First-principles data

compound, symmetry, case, functional, remark, result, experimental value
intermetallic MoWAl₆, "P4/mmm, tetragonal", -, SevenNet-l3i5 (machine-learned potential), doubtful: the cell is unstable against strain in DFT, elastic constant C11 179.2 GPa; elastic constant C12 179.0 GPa; elastic constant C13 107.4 GPa; elastic constant C33 188.0 GPa; elastic constant C44 59.22 GPa, -
diamond-cubic Ge, "Fd-3m, cubic", -, Tersoff (force field), -, volume 22.6 Å³/atom, "volume 22.64 Å³/atom (298 K, diffraction)"
ScGaAlN3, P3m1, -, PET-OMAD-S (machine-learned potential), -, volume 9.6 Å³/atom, -
hexagonal MgB₂, -, -1% uniaxial strain along [11-20], PET-OMat-S (machine-learned potential), -, "energy relative to the unstrained cell 1.311 meV/atom; uniaxial stress, positive in tension -4.273 GPa", -